lanthanum dodecaboride (LaB$_{12}$) [Fm$\bar{3}$m, no. 225], (0 0 1) surface, 7.6-Å-thick slab / DFT (r2SCAN) (remark: doubtful: it includes the strain energy of another functional's geometry) / surface energy σ 3.4 J/m²
zinc silicon nitride (ZnSiN$_2$) [R3m, no. 160], C$_\text{N}$ (next to 1 Si), -1.2% biaxial strain in the (0001) plane (indexed on the ordered cell), 12.5% C doping / DFT (PBEsol) / theoretical energy gap between occupied and unoccupied states 0.000 eV
Al$_3$GaO$_6$ [R3, no. 146], Sn$_\text{Ga}$, 1 out of 4 / DFT-LDA / theoretical largest E$_g$ near the Fermi energy 3.550 eV / theoretical energy gap between occupied and unoccupied states 0.000 eV [experiment: Al3GaO6 (alloy, R-3c): band gap 7.88 eV (film, XPS energy-loss onset)]
TaNbN2 [Imm2], neutral Ta vacancy, 36-atom cell / DFT (PBEsol) / theoretical energy gap between occupied and unoccupied states 0.000 eV